Calculated properties

According to PBEsol, ZrN (P6̄2m) (remark: without LO-TO splitting) has a top zone-centre optical mode of 677 cm-1.
At the PBEsol level, Sr6STeSe4 (C2/m) (on the lattice of Ba6STeSe4) shows a low-frequency dielectric constant of 20.9.
At the MACE-MPA-0 (machine-learned potential) level, RuNbZrN₃ (P6₃22) shows a B_0 of 288 GPa.
At the r²SCAN level, GaBiSO₆ (P312) shows a lowest optical-branch frequency at the BZ center (negative for an imaginary mode) of 79.12 cm-1, a mean clamped-ion dielectric constant of 4.742, a direction-averaged n(0) of 2.178 and a birefringence (n_e − n_o) of 0.059.
At the r²SCAN level, SnMoTi₂ (Cmcm) (remark: doubtful) shows a total EPC strength λ of 0.151 and an electronic mean free path at T = 300 K of 8.621 nm.
According to RPA@r2SCAN, Ir₆MoV (Fm3̄m) has a ΔE_f of -0.42 eV atom⁻¹.
At the HSE06 level, Cu6SnWSe4S4 (Imm2) (+1.6% biaxial strain in the (010) plane) shows an a-axis length of 7.985 Å, a cell length b of 7.799 Å, a c of 11.33 Å, a mass density of 5.311 g/cc, an avg. NN distance r_NN of 2.348 Å and a d_min(W–first shell) of 2.242 Å.
According to AM05, Tl₄SbBi₃ (P4̄3m) has a ΔE_f of 0.19 eV atom⁻¹.
At the r²SCAN level, Mg3HgS2Se2 (R3m) shows a ΔE_f of -1.20 eV atom⁻¹.
According to WC, LuSi₂ (I4₁/amd) has a V/N of 18.0 Å3/atom. When LuSi2 (P6/mmm) is measured, the volume is 16.44 Å³/atom (diffraction).
According to r²SCAN, Mg2SiTe4 (I-42m) has a lowest optical-branch frequency at the BZ center (negative for an imaginary mode) of 47.09 cm-1, a mean clamped-ion dielectric constant of 5.737, a direction-averaged n(0) of 2.395 and a birefringence (n_e − n_o) of 0.014.
According to LMBJ, In₂ZnAg₂Se₄S (Cm) has a computed lowest direct band-gap energy E_dir of 0.958 eV.
At the PBEsol level, RbLiZrF6 (P312) shows a B_0 of 25 GPa.
At the HSE06 level, GaCdRhIr (F4̄3m) shows a ΔE_f of -0.36 eV atom⁻¹.
According to PBEsol, InPd₂Au₂ (C2/m) (in the Au₂Cu₂In lattice) has an electronic density of states near the Fermi level (within about 0.2 eV) of 0.351 states/eV per atom and a directionally averaged resistivity–mean free path product of 8.611 10⁻¹⁶ Ω m².
According to r²SCAN, Ca₄N₂HI (R3̄m) (remark: without LO-TO splitting) has a top zone-centre optical mode of 800 cm-1.
At the LDA level, SrGaAlS4 (P4/nbm) shows a ΔE_f of -1.43 eV atom⁻¹.
At the PBEsol level, AgScS₂ (R3̄m) shows a directionally averaged hole effective mass (harmonic mean) of 0.430 mₑ, a single-crystal elastic constant C11 of 80.94 GPa, a single-crystal elastic constant C12 of 31.20 GPa, a single-crystal elastic constant C13 of 52.30 GPa and a single-crystal elastic constant C33 of 228.2 GPa.
According to LDA, ordered CaMg₂Te₁.₅S₁.₅ (C2/m) has a V/N of 22.9 Å3/atom.
At the r2SCAN+SOC level, Ir₅Re (Cmmm) ((001) plane strained biaxially by -1.5%) shows a V/N of 14.0 Å3/atom.
According to SevenNet-l3i5 (machine-learned potential), Al₂CuSc₃ (P4/mmm) has a single-crystal elastic constant C44 of 42.85 GPa, a ν_H of 0.364, a longitudinal sound speed in the polycrystalline material of 5.607 km s⁻¹, a polycrystalline shear wave velocity of 2.591 km s⁻¹ and a Debye temperature derived from elastic moduli of 326.8 K.
At the PBEsol level, ferroelectric NaNO₂ (at a pressure of 2.5 GPa) shows an a-axis length of 3.373 Å, a cell length b of 5.369 Å, a c of 5.404 Å, a mass density of 2.342 g/cc, an avg. NN distance r_NN of 1.546 Å and a d_min(O–first shell) of 1.265 Å. In experiments on NaNO2 (Imm2), a = 3.502, b = 5.379, c = 5.521 Å (30 K, diffraction, on the paper's own axes). In experiments on NaNO2 (β, Imm2) at ambient pressure, the density is 2.168 g/cm³ (298 K).
According to r²SCAN, MoSe₃ (P6₃22) (remark: doubtful: the cell's symmetry or starting geometry may have kept it from a lower structure) has an avg. NN distance r_NN of 2.479 Å and a mean first-shell distance ⟨R⟩ for the Se site of 2.479 Å.
At the PBEsol level, Al₂W₂SO₇ (Imm2) shows a V/N of 11.1 Å3/atom.
At the OFR2 level, ordered Mg₀.₅Zn₀.₅Te (Pmc2₁) ((100) plane strained biaxially by +2.4%) shows a computed energy gap of 1.71 eV.
According to r²SCAN, ordered Sc₀.₂₅In₀.₅Al₀.₂₅N (Cmmm) has a lowest optical-branch frequency at the BZ center (negative for an imaginary mode) of 78.82 cm-1.
At the r²SCAN level, stannite SnHgCu₂S₄ ((001) plane strained biaxially by -0.75%) shows a V/N of 21.2 Å3/atom.
According to r2SCAN-L, ordered ZnS₀.₅Se₀.₅ (R3m) ((0001) plane strained biaxially by -1%) has a V/N of 21.0 Å3/atom.
At the PBEsol level, IrMoGeSi (P4mm) shows a Debye temperature derived from elastic moduli of 295.7 K.
At the PET-OMat-S (machine-learned potential) level, Ga₂NiRhBa (I4̄m2) shows a V/N of 21.0 Å3/atom.
According to PBEsol, AlGa₂PAs₂ (I4̄m2) ((001) plane strained biaxially by +0.8%) has a lowest optical-branch frequency at the BZ center (negative for an imaginary mode) of 79.79 cm-1, an average κ_L at 300 K of 35.44 W/m-K, a κ_lat ⊥ c at 300 K of 39.58 W/m-K and an orientation-averaged phonon thermal conductivity at 300 K for isotopically pure material of 36.23 W/m-K.
At the PBEsol level, ordered K₀.₅Rb₀.₅NaSe (P4mm) shows a single-crystal elastic constant C33 of 34.02 GPa, a single-crystal elastic constant C44 of 10.20 GPa, a ν_H of 0.275, a longitudinal sound speed in the polycrystalline material of 3.443 km s⁻¹, a polycrystalline shear wave velocity of 1.918 km s⁻¹ and a Debye temperature derived from elastic moduli of 205.8 K.